First-principles data

crystal & symmetry & system & method & volume [Å³/atom] & measured \\
\hline
Hf$_{14}$Al$_{28}$C$_{35}$O & R3, #146 & no spin & r²SCAN & 11.6 & - \\
cubic SrTiO$_3$ & - & - & r²SCAN+rVV10 & 11.8 & volume 11.85 Å³/atom (diffraction) \\
TiTeSe & P2$_1$/m, #11 & - & r²SCAN+D4 & 25.6 & - \\
CuIn$_3$P$_2$Te$_2$ & P$\bar{4}$m2, #115 & - & r²SCAN+rVV10 & 27.6 & - \\
Sc$_5$MgIn$_3$ & P6$_3$/mcm, #193 & - & r²SCAN & 22.7 & - \\
ScTi$_{15}$O$_{32}$ & P$\bar{4}$m2, #115 & - & r²SCANh & 11.4 & - \\
Sc$_3$Rh$_2$Ga$_9$ & Immm, #71 & - & r²SCAN & 16.4 & - \\
WFe$_{15}$P$_{64}$ & P1, #1 & - & r²SCAN & 14.2 & - \\
TlScS$_2$ & P6$_3$/mmc, #194 & - & r²SCANh & 23.2 & - \\
Y$_3$Ni$_3$Zn & Cmcm, #63 & - & r²SCAN & 18.8 & - \\
FeSb3O7 & C2221 & - & r²SCAN+rVV10 & 12.6 & - \\
Ni7AlS16 & R-3 & - & r²SCAN & 15.5 & - \\
Na3CuCl4 & Pmn21 & - & r²SCAN & 26.4 & - \\
PbBr$_4$ & P2$_1$/c, #14 & - & r²SCAN+rVV10 & 35.5 & - \\
Bi24IrSb7Se48 & Cm & - & r²SCAN+rVV10 & 29.1 & - \\
Mn$_3$Pd$_{12}$Ga & P4/mmm, #123 & - & r²SCAN & 14.8 & - \\
RhSbAs & P2$_1$/c, #14 & - & r²SCAN & 19.7 & - \\
Y$_4$As$_3$ & I$\bar{4}$3d, #220 & - & r²SCAN & 23.7 & - \\
Hf$_5$Zr$_{20}$C$_{25}$O & I4, #79 & no spin & r²SCAN & 12.9 & - \\
YSbSe$_3$ & Pnma, #62 & - & r²SCAN & 26.8 & - \\
HfZn4 & Imma & - & r²SCAN & 15.6 & - \\
YBi$_7$In$_8$O$_{24}$ & P1, #1 & - & r²SCANh & 13.8 & - \\
BaCaNb4N8 & P-31m & - & r²SCAN & 16.1 & - \\
K$_6$PdPb$_2$ & R$\bar{3}$m, #166 & - & r²SCAN & 40.6 & - \\